Computed values

Compound	Space group	System	Theory	Remark	Result	measured
B1 zirconium mononitride	-	(001)-oriented surface, 9.2 Å thin film	DFT (LDA)	-	workfunction 2.56 eV	ZrN (Fm-3m): work function = 3.9 eV
Ta3Mo2	Fmmm	(010) surface, 9.2 Å film	r²SCAN+rVV10	doubtful: it includes the strain energy of another functional's geometry	surface energy per unit area 2.95 J m-2	-
VNiF	R3m	-	DFT (LDA)	doubtful: it includes the strain energy of another functional's geometry	enthalpy of formation -1.06 eV per atom	-
GeSb₂Se₄	R3m	-	rev-vdW-DF2	-	Hill-averaged shear modulus GH 24.31 GPa; VRH Young's modulus 60.24 GPa; C11 87.47 GPa; C12 24.64 GPa; C13 24.15 GPa; C33 43.94 GPa	-
ordered Sn₀.₅Ge₀.₅Se₂	P2/m	-	vdW-DF-cx	-	V/N 25.1 Å^3/atom	-
Ni₆Cd₂HgPb₃	P6̄m2	-	DFT-PBEsol	-	N(E) within ~0.4 eV of EF 0.579 states/eV per atom	-
InGaPAs	R3m	neutral In antisite on the As site, 28-atom supercell, elemental reference states	SevenNet-0+D3(BJ) (machine-learned potential)	-	defect formation energy 1.55 eV	-
LaLuO3	P3m1	-	MACE-MPA-0 (machine-learned potential)	-	V/N 14.7 Å^3/atom	-
M-YTaO4	C2/c	Zr substituting for Y, 1 in 4	DFT-r2SCAN	doubtful: differences from other cells or methods may come from unequal k-meshes, smearings or other settings	maximum site-projected spin moment 0.270 μ_B	-
ordered Hf₀.₅Ti₀.₅O₂	P2/c	(001)-oriented surface, 10.1 Å thin film	DFT-PBEsol	-	computed Eg 2.18 eV	Hf0.5Ti0.5O2 (orthorhombic, Pbcn): optical gap = 3.42 eV (nanostructure, nanocrystalline sputtered film, allowed indirect transition, optical transmission)
WMoGeSi3	Amm2	(010) surface, 9.1 Å film	DFT-PBE	doubtful: it includes the strain energy of another functional's geometry	surface energy per unit area 2.05 J m-2	-
indium monotelluride (InTe)	P6₃/mmc	atomically thin sheet, 3-layer	PBE+D3(BJ)	-	ionization potential (IP) 4.88 eV	-
CaCN2	R-3m	(11-20) surface, 5.6 Å film	DFT-PBE	-	CBM depth below vacuum 1.71 eV	-
proustite (silver thioarsenite)	-	-	PET-OMat-S (machine-learned potential)	doubtful: it relaxed to a cell whose proportions differ from the given one's by over 8%	V/N 22.8 Å^3/atom	volume = 20.85 Å³/atom (63 K, diffraction)
ordered InP₀.₅Sb₀.₅	R3m	Sn substitutional on Sb, on 1 of 7 sublattice sites	DFT-PBEsol	-	lattice parameter a 4.352 angstrom; unit-cell parameter c 21.79 angstrom; ⟨dNN⟩ (dopant site, 4-fold coordination) 2.737 angstrom; ΔV/V (per-atom volumes) -0.225 %	-
high-temperature clinoenstatite (magnesium metasilicate)	C2/c	(001)-oriented surface, 7.4 Å thin film	DFT (LDA)	-	computed direct band gap 3.236 eV	bulk MgSiO3 (enstatite, Pbca): band gap = 8.8 eV (300 K, normal-incidence specular reflectance)